Calculated properties

| Crystal | Symmetry | experiment | Method | Mean linear thermal expansion coefficient at 300 K from r2SCAN [ppm/K] | r²SCAN mean coefficient of linear thermal expansion (CLTE) between 300 and 1000 K [ppm/K] | r2SCAN-calculated mean Grüneisen constant at 300 K | Constant-volume thermal pressure coefficient at 300 K from the r2SCAN functional [MPa/K] |
|---|---|---|---|---|---|---|---|
| Au3Ac3Sb4 | I-43d | - | r²SCAN, quasi-harmonic to first order | 14.1 | 14.3 | 2.12 | 3.02 |
| IrRhCo4 | P4/mmm | - | r²SCAN, quasi-harmonic to first order | 7.8 | 8.3 | 1.61 | 5.17 |
| TmZr3 | P63/mmc | - | r²SCAN, quasi-harmonic to first order | 6.9 | 7.4 | 0.99 | 1.63 |
| Nb3VNi2 | Fmm2 | - | r²SCAN, quasi-harmonic to first order | 7.8 | 8.2 | 1.60 | 4.26 |
| RuRh3Be16Al4 | P3m1 | - | r²SCAN, quasi-harmonic to first order | 8.8 | 11.1 | 1.46 | 4.42 |
| Zr2NbAl | Cmcm | - | r²SCAN, quasi-harmonic to first order | 8.1 | 8.8 | 1.41 | 2.83 |
| Be3PoTe2 | P3m1 | - | r²SCAN+rVV10, quasi-harmonic to first order | 8.1 | 9.7 | 0.93 | 1.37 |
| L10 CuNi | P4/mmm | - | r²SCAN, quasi-harmonic to first order | 13.0 | 14.0 | 1.99 | 7.21 |
| theta-Al2O3 | C2/m | Al2O3 (hexagonal-rhombohedral, R-3c): linear thermal expansion coefficient = 7.5 10⁻⁶/K (ceramic, 323 to 673 K); Al2O3 (α, rhombohedral, R-3c): Grüneisen parameter = 1.32 (high-temperature value, thermal expansion) | r²SCAN, quasi-harmonic to first order | 4.5 | 6.4 | 0.96 | 2.70 |
| NaBC | P6_3/mmc | - | r²SCAN+rVV10, quasi-harmonic to first order | 8.3 | 10.7 | 1.23 | 3.17 |
| CrBO3 | R-3c | linear thermal expansion coefficient = 6 10⁻⁶/K (powder, 295 to 903 K, high-temperature X-ray diffraction) | r²SCAN, quasi-harmonic to first order | 4.8 | 6.4 | 1.03 | 2.89 |
| InAl4P5 | I-4 | - | r²SCAN+rVV10, quasi-harmonic to first order | 3.5 | 4.5 | 0.56 | 0.90 |